DFT results

Within rev-vdW-DF2, Sn3MgO4 (space group No. 99) (at 1.5 GPa) is found to have a lattice constant a of 3.857 Å, a lattice constant c of 9.055 Å, a density of 5.480 g/cm³, a mean distance to the nearest neighbour of 2.140 Å, a shortest distance from O to its first shell of neighbours of 1.980 Å and a longest distance from O to its first shell of neighbours of 2.266 Å. ordered W0.5Mo0.5C (space group No. 194) (+0.75% biaxial strain in the (0001) plane) was studied in DFT (PBEsol), where its lattice constant a equals 2.918 Å, its lattice constant c equals 11.31 Å, its density equals 12.10 g/cm³, its mean distance to the nearest neighbour equals 2.192 Å, its shortest distance from W to its first shell of neighbours equals 2.212 Å and its longest distance from W to its first shell of neighbours equals 2.212 Å. Experiment gives unstrained W0.5Mo0.5C (hexagonal P6_3/mmc, P63/mmc) a = 2.907, c = 11.372 Å (ceramic, X-ray diffraction).